{"formula": "Ir₂NiSe₄", "sg": "C2/m", "case": "uniaxial strain ε = -0.8% along [001]", "xc": "HSE06 hybrid DFT", "calculated electronic band gap [eV]": 0.00}
{"formula": "CrLi₂RbO₄", "sg": "I4̄2m", "case": "antiferromagnetic order between adjacent (001) planes", "xc": "HSE06 hybrid DFT", "calculated electronic band gap [eV]": 2.73}
{"formula": "C₁₆H₁₂Te₂", "sg": "P2₁/c", "xc": "DD-r2SCANH", "calculated electronic band gap [eV]": 2.49}
{"formula": "Ta3MoW2C3", "sg": "P3m1", "xc": "DFT-LDA", "calculated electronic band gap [eV]": 0.00}
{"formula": "Al₃GaP₂As₂", "sg": "Amm2", "case": "(010)-plane biaxial strain: -1.6%", "xc": "HISS", "calculated electronic band gap [eV]": 2.10}
{"formula": "Al₃Cu₅Ni₄", "sg": "P3m1", "xc": "HISS+SOC", "calculated electronic band gap [eV]": 0.00}
{"formula": "Ag₃Ti₂", "sg": "I4/mmm", "xc": "r2SCAN meta-GGA", "calculated electronic band gap [eV]": 0.00}
{"formula": "Cd3N2", "sg": "P-3m1", "xc": "HSE06 hybrid DFT", "calculated electronic band gap [eV]": 0.00}
{"formula": "AgCoRhF6", "sg": "P312", "xc": "r2SCAN meta-GGA", "calculated electronic band gap [eV]": 1.70}
{"formula": "MgZnGa2Al2O8", "sg": "Imm2", "case": "-1.5% biaxial strain in the (001) plane, other dimensions held", "xc": "GW (G0W0 from r2SCAN)", "calculated electronic band gap [eV]": 6.37}
{"formula": "Ne", "sg": "Fm-3m", "xc": "HSE06+D3", "calculated electronic band gap [eV]": 14.71, "expt.": "Ne (Fm-3m): band gap 21.58 eV (at an unstated temperature, by optical transmission, on a film)"}
{"formula": "rock salt UAs", "xc": "HISS", "calculated electronic band gap [eV]": 0.00, "expt.": "band gap 0 eV (a metal, no gap)"}